Simulation summary

RPBE predicts that spinel Rh2CuS4 has a longitudinal speed of sound of 5.12 km/s, a transverse speed of sound of 2.46 km/s and a Debye temperature of 316 K.
revPBE+D3 predicts that TmPO4 in I41/amd has a highest phonon at Γ with LO-TO splitting of 1161 cm⁻¹.
BEEF-vdW gives Sn2Ir in Fm-3m a volume of 22.6 Å³ per atom. Experiment gives it a volume of 21.22 Å³/atom (diffraction).
r²SCANh gives spinel Cr2CdS4 in Fd-3m a theoretical band gap of 2.02 eV. When it is measured, the optical gap is 1.6 eV (spinel, 300 K, approximate).
optB88-vdW gives zinc-blende InAs in F-43m a TO phonon at Γ of 201 cm⁻¹. As measured, it has a zone-centre TO phonon of 6.57 THz (cubic).
revPBE+D3, Reuss's bound, as under hydrostatic pressure predicts that ferroelectric NaNO2 has a bulk modulus of 24 GPa. Experiment gives it a bulk modulus of 21.9 GPa (single crystal, diamond-anvil single-crystal XRD).
PBE+D3 predicts that Cu2SrO2 in I41/amd has a lattice constant a of 5.432 Å and a lattice constant c of 9.822 Å. Measurements on it find a = 5.48, c = 9.82 Å.
GGA-PBEsol predicts that WCl6 in R-3 has a volume of 27.1 Å³ per atom. In experiments on WCl6 (R-3), the volume is 25.50 Å³/atom (diffraction).